Formula	Symmetry	Case	Theory	Remark	Result	experiment
GaAl₃N₃Bi	P3m1	-	rVV10	-	lowest zone-center optical phonon frequency (negative if imaginary) 32.16 1/cm	-
XA-type Fe₂CoSi	-	-	SCAN+rVV10	-	atomic volume 10.6 A^3/atom	-
Gadox (Gd₂O₂S)	-	-	r2SCAN+SOC	-	largest single-site spin moment (m_max) 6.691 μB; largest orbital moment magnitude on any atom 0.008 μB	ordered moment 6.78 μB (powder, for Gd, 1.8 K, magnetisation plateau above 12 T)
YCuSi	P4/nmm	-	r2SCAN	-	near-Fermi-level density of states (DOS, window half-width ≈ 0.2 eV) 0.332 states/eV per atom; ħω_p (directional average) 3.020 eV; in-plane Drude plasma frequency 3.403 eV; Drude plasma frequency for light polarized along c 2.048 eV; mean ρ0 × λ over crystal directions 25.72 10⁻¹⁶ Ω m²; bulk resistivity × MFP, basal plane 22.17 10⁻¹⁶ Ω m²	-
Ba₂NiLi	R3m	-	PBEsol	-	atomic volume 34.2 A^3/atom	-
HgZn₃S₄	Cm	-	HSE06	-	calculated lowest direct band-gap energy E_dir 2.240 eV	-
LaNaS₂	R3m	-	SCAN0	-	calculated VBM–CBM gap 4.30 eV	-
SrP	P6̄2m	-	HSE03+SOC	-	calculated VBM–CBM gap 0.94 eV	-
AuLi	Pmma	-	LDA	-	near-Fermi-level density of states (DOS, window half-width ≈ 0.4 eV) 0.241 states/eV per atom	-
CuZn₃Te₄	P4̄3m	+1% (110) biaxial strain	PBEsol+D3(BJ)	-	near-Fermi-level density of states (DOS, window half-width ≈ 0.2 eV) 0.503 states/eV per atom	-
CaAgRhH₆	F4̄3m	-	PET-OMAD-S (machine-learned potential)	without LO-TO splitting	maximum zone-center phonon frequency (no LO-TO splitting) 1940 1/cm	-
Y2Sc2AlN5	Immm	-	r2SCAN+rVV10	-	atomic volume 12.2 A^3/atom	-
Ta₃Mo	P4/nmm	-	HSE12+SOC	-	atomic volume 17.3 A^3/atom	-
Pt₂AgCu	P4mm	-	HSE06	-	calculated VBM–CBM gap 0.00 eV	-
Mg₄LaAg	P4/mmm	-	MACE-MPA-0 (machine-learned potential)	-	arithmetic mean of the Voigt and Reuss shear moduli 18.48 GPa; modulus of elasticity (Hill average) 48.01 GPa; elastic stiffness c11 49.76 GPa; elastic stiffness c12 30.15 GPa; elastic stiffness c13 36.58 GPa; elastic stiffness c33 55.03 GPa	-
Ag3Si2	R-3m	-	SevenNet-l3i5 (machine-learned potential)	-	formation enthalpy 0.29 eV per atom	-
Sr2CoCu	R3m	-	r2SCAN	doubtful: the cell isn't fully relaxed; without LO-TO splitting	maximum zone-center phonon frequency (no LO-TO splitting) 141 1/cm	-
ZrNbAl₄	F4̄3m	-	SCAN+rVV10	-	formation enthalpy -0.45 eV per atom	-
WCoAl5	P4/mmm	-	PBEsol	-	lowest zone-center optical phonon frequency (negative if imaginary) 132.4 1/cm	-
ScIn₂AlO₆	C2/m	-	PBEsol	without LO-TO splitting	maximum zone-center phonon frequency (no LO-TO splitting) 693 1/cm	-
In2B3N5	I-4m2	at 2 GPa	WC	-	calculated VBM–CBM gap 0.72 eV	-
ZrIrNiSi₂	I4̄m2	in the ZrCoNiSi₂ lattice	PBEsol	without LO-TO splitting	maximum zone-center phonon frequency (no LO-TO splitting) 644 1/cm	-
ScIr₃B₂	P6/mmm	-	PBEsol	-	ρλ figure of merit for c-axis transport 14.76 10⁻¹⁶ Ω m²	-
Sc₂PBi	P6₃/mmc	at 1.5 GPa	HSE06	-	lowest zone-center optical phonon frequency (negative if imaginary) 61.67 1/cm	-
PdNiSn₄	P4/mmm	-	r2SCAN	-	near-Fermi-level density of states (DOS, window half-width ≈ 0.2 eV) 0.409 states/eV per atom	-
Ga₃PAsBi	Imm2	-	PBEsol	-	lowest zone-center optical phonon frequency (negative if imaginary) 38.49 1/cm; directionally averaged lattice thermal conductivity κL at 300 K 8.652 W/mK; κl,avg (300 K, no isotope scattering) 8.730 W/mK	-
Pb2SnSTe2	P-3m1	-	PBEsol	-	formation enthalpy -0.39 eV per atom	-
Cs3F2Cl	P-3m1	-	PBEsol	-	static relative permittivity 8.5	-
Ba2ZrSnO6	R-3	-	r2SCAN	doubtful	alloy formation enthalpy from the R3̄c parent compounds BaSnO₃ and BaZrO₃ -25.26 meV/atom	-
Hg₃ZnSe₄	I4̄2m	-	Stillinger-Weber (force field)	-	lowest zone-center optical phonon frequency (negative if imaginary) 67.67 1/cm	-
Cs₂CaI₄	I4/mmm	-0.8% (001) biaxial strain	PBEsol	-	atomic volume 48.6 A^3/atom	-
GaBiS₂	P2/c	in the AlBiS₂ lattice	PBEsol	-	near-Fermi-level density of states (DOS, window half-width ≈ 0.2 eV) 0.124 states/eV per atom	-